BeHgCdSe3 (space group Imm2) was studied in SevenNet-0 (machine-learned potential), where its Voigt–Reuss–Hill shear modulus equals 15.72 GPa, its E_VRH equals 42.91 GPa, its ν_H equals 0.365, its v_L (polycrystal) equals 3.481 km s⁻¹, its S-wave velocity of the polycrystalline material equals 1.605 km s⁻¹ and its θ_D^el equals 183.3 K.

wolframite InTaO4 (space group P2/c) (+0.5% biaxial strain in the (001) plane) was studied in HSE12s, where its atomic volume equals 12 Å³ per atom. As measured, unstrained InTaO4 (P2/c) has a volume of 11.98 Å³/atom (diffraction).

Within SevenNet-l3i5 (machine-learned potential), MgScCu2 (space group Fm-3m) ((111)-plane biaxial strain: +1%) is found to have an atomic volume of 16 Å³ per atom.

Within r2SCAN, BaCa2Pb3S6 (space group C2/m) is found to have an atomic volume of 27 Å³ per atom.

AlSiTe3 (space group C2/m) ((001)-plane biaxial strain: +0.5%) was studied in LDA, where its calculated band-gap energy equals 1.0 eV.

Within r2SCAN+D3(BJ), GeAsSe (space group Pnna) ((001)-plane biaxial strain: -1.5%) is found to have a total energy per atom referenced to zero strain of 3.757 meV atom⁻¹ and a half-trace of the in-plane stress tensor (compression negative) of -1.603 GPa.

ordered Sn0.5Ge0.5Te (space group Cm) was studied in HSE06, where its calculated band-gap energy equals 0.5 eV.

La2YGa (space group P4/mmm) (at the lattice parameters of La2YSn) was studied in r2SCAN+SOC, where its average electron speed at the Fermi level equals 2.983 10⁵ m/s.

PtAl4Si (space group R-3m) was studied in r2SCAN, where its calculated band-gap energy equals 0.0 eV.

Within PET-OMAD-S+D3(BJ) (machine-learned potential), Cs4Sn4BrCl11 (space group Pm) is found to have a Voigt–Reuss–Hill shear modulus of 9.94 GPa, an E_VRH of 25.73 GPa, a maximum zone-centre phonon frequency ω_max of the modelled cell of 273.3 cm^-1, a ν_H of 0.294, a v_L (polycrystal) of 2.856 km s⁻¹ and a S-wave velocity of the polycrystalline material of 1.542 km s⁻¹.

delafossite LuAgO2 (space group R-3m) was studied in DD-RSH-CAM, where its calculated band-gap energy equals 4.4 eV.

Within rVV10, ZrMo3S4Se2Te2 (space group P1) (remark: doubtful: it relaxed to a cell whose proportions differ from the given one's by over 8%) is found to have a D(E) averaged from about 0.4 eV below to about 0.4 eV above E_F of 0.626 states/eV per atom and a ΔH_mix relative to Mo2S2SeTe (Cm) and Zr2S2SeTe (Cm) of 53.48 meV atom⁻¹.